Computed values

| formula | space group | system | functional | remark | result | experiment |
|---|---|---|---|---|---|---|
| ZrTiH2 | Pmmm | - | DFT-PBEsol | - | density of states within about 0.2 eV of the Fermi level 0.575 states/eV per atom; mean Fermi velocity 2.908 10⁵ m/s | - |
| Mg2SiO4 | Fd-3m | - | DFT-PBE | - | density 3.463 g/cm³; mean distance to the nearest neighbour 1.796 Å; lattice constant a 8.142 Å; mean distance from the Si site to its 4 nearest neighbours 1.681 Å | density 3.559 g/cm³ (ringwoodite (γ), single crystal), a = 8.06 Å (γ (spinel)) |
| ordered W$_{0.25}$Mo$_{0.75}$S$_{2}$ | Imm2 | biaxial ε$_{∥}$ = +1%, (010) plane | PBE+D3(BJ) | doubtful | electron effective mass 0.62 electron masses | - |
| Al1 B2 In1 N4 | R3m | - | vdW-DF-cx | - | calculated smallest direct gap 0.768 eV | - |
| Ge2 Hf2 I1 P1 | P4mm | constrained to the Hf$_{2}$Si$_{2}$PI lattice | DFT (r2SCAN) | doubtful | density of states within about 0.2 eV of the Fermi level 0.175 states/eV per atom | - |
| ordered In$_{0.8}$Ga$_{0.2}$Sb | Imm2 | [001] axis strained uniaxially by +2.4% | DFT (r2SCAN) | - | energy relative to the unstrained cell 2.671 meV/atom; uniaxial stress, positive in tension 1.093 GPa | - |
| I4 Zr1 | P2/c | under an applied pressure of 6 GPa | MACE-MPA-0+D3(BJ) (machine-learned potential) | - | volume 31.5 Å³ per atom | - |
| PbSi7C8 | P3m1 | - | DFT-PBEsol | doubtful: the gap is so narrow that the bands may be crossed or inverted | calculated band gap 0.10 eV | - |
| CsK2Gd3F12 | Cm | - | PBE+U | - | largest spin moment on one atom 6.840 μB | - |
| Gd2 O3 | P-4m2 | - | DFT-PBEsol | - | density 7.574 g/cm³; mean distance to the nearest neighbour 2.285 Å; lattice constant a 3.784 Å; lattice constant c 5.549 Å; shortest distance from Gd to another atom 2.240 Å | Gd2 O3 (Ia-3): density 7630 kg/m³ |
| ordered Zr$_{0.5}$Ti$_{0.5}$Cu | P4mm | biaxial ε$_{∥}$ = +1%, (001) plane | DFT-PBE | - | density of states within about 0.4 eV of the Fermi level 1.014 states/eV per atom; spin polarisation near the Fermi level -1.60 %; largest spin moment on one atom 1.106 μB | - |
| Cl6 Cs4 Pb1 | R-3c | biaxial ε$_{∥}$ = -1.6%, (11-20) plane | DFT-PBE | - | electron effective mass 1.18 electron masses | - |
| Al1 Ga2 In1 O6 | Cm | biaxial ε$_{∥}$ = -0.8%, (001) plane | DFT-PBE | - | hole mass (harmonic mean over directions) 5.359 m_e; energy relative to the unstrained cell 1.116 meV/atom; mean in-plane stress, positive in tension -1.620 GPa | - |
| Cd1 S1 | P6$_{3}$mc | under an applied pressure of 0.5 GPa | Stillinger-Weber (force field) | - | volume 24.6 Å³ per atom | Cd1 S1 (F-43m) at ambient pressure: volume 24.81 Å³/atom (diffraction) |
| h-GaTe | - | - | DFT (LDA) | - | bulk modulus 33 GPa | GaTe (C2/m): bulk modulus 30 GPa (lattice constants under pressure) |
| Cu1 Ni1 Y1 | Imma | - | DFT (LDA) | doubtful: it includes the strain energy of another functional's geometry | formation energy -0.26 eV per atom | - |
| ordered In$_{0.5}$Ga$_{0.5}$N | P3m1 | biaxial ε$_{∥}$ = +0.75%, (0001) plane | HSE06@PBE | - | calculated smallest direct gap 1.461 eV | In0.5Ga0.5N (alloy, wurtzite, P63mc): band gap 1.75 eV (film, 295 K, optical absorption) |
| ordered Sn$_{0.2}$Si$_{0.8}$C | R3m | under biaxial strain of +3.6% in the (11-20) plane, other dimensions fixed | GFN1-xTB (tight binding) | doubtful | electron effective mass 0.75 electron masses | - |
| 2H-SiC | P63mc | -0.75% biaxial strain in the (0001) plane | DFT-PBEsol | - | volume 10.3 Å³ per atom | unstrained SiC (P63mc): volume 10.34 Å³/atom (diffraction) |
| In1 Li1 Se2 | P3m1 | - | DFT (LDA) | - | elastic constant C44 8.92 GPa; Poisson's ratio (Hill average) 0.341; longitudinal speed of sound in a polycrystal 3.385 km/s; transverse speed of sound in a polycrystal 1.663 km/s; elastic Debye temperature 190.4 K | In1 Li1 Se2 (Pna21): Debye temperature 265 K (calorimetric, adiabatic microcalorimetry from 2 K) |
| Ba4Mg2In2Si3Ge | Fmm2 | - | optB88-vdW | - | density of states within about 0.4 eV of the Fermi level 0.455 states/eV per atom | - |
| ordered Mo$_{0.5}$W$_{0.5}$S$_{2}$ | - | isolated sheet, in-plane uniaxial ε = +4.5%, ⊥ shortest lattice translation, other dimensions kept constant | DFT-PBE | - | mean distance to the nearest neighbour 2.422 Å; height between the outermost atoms 3.088 Å; shortest distance from S to its first shell of neighbours 2.421 Å; longest distance from S to its first shell of neighbours 2.466 Å | - |
| Ag1 C1 Cd2 Cl1 | Imma | Ima2 ordering | PBE+D3(BJ) | - | hole mass (harmonic mean over directions) 1.129 m_e | - |
| I1 P1 Zn2 | P3m1 | - | PBE+D3(BJ) | - | density 4.749 g/cm³; mean distance to the nearest neighbour 2.407 Å; lattice constant a 4.041 Å; lattice constant c 7.135 Å; mean distance from the P site to its 4 nearest neighbours 2.317 Å | - |
| ordered Si$_{3.5}$Ge$_{1.5}$C$_{2}$ | R3m | under an applied pressure of 6 GPa | DFT (LDA) | - | volume 13.0 Å³ per atom | - |
| body-centered cubic Li | - | bcc starting configuration | PBE+D3(BJ) | - | density of states within about 0.4 eV of the Fermi level 0.483 states/eV per atom | - |
| CsCl-type CsAu | Pm-3m | +1% uniaxial strain along [110] | PBE+D3 | - | calculated smallest direct gap 1.781 eV | - |
| ordered AlP$_{0.5}$As$_{0.5}$ | R3m | [0001] axis strained uniaxially by -1.5% | DFT-PBE | - | static dielectric constant 10.9 | - |
| Al1 N1 | P-6m2 | - | PET-MAD-S 1.6 (machine-learned potential) | - | energy relative to the zinc blende structure 742.9 meV/atom | - |
| Al1 Bi2 Tl1 | P4/mmm | - | DFT-PBEsol | doubtful: the k-mesh, or the interpolation on it, may be too coarse | density of states within about 0.2 eV of the Fermi level 0.445 states/eV per atom; mean Fermi velocity 6.556 10⁵ m/s | - |
| C1 Ge2 Mn2 Y1 | P4/mmm | collinear AFM, moments changing sign from one (001) plane to the next | RPBE | - | density of states within about 0.4 eV of the Fermi level 0.672 states/eV per atom; largest spin moment on one atom 0.717 μB | - |
| K1 S3 Ta1 | R3c | - | DFT-PBE | - | electron effective mass 0.57 electron masses | - |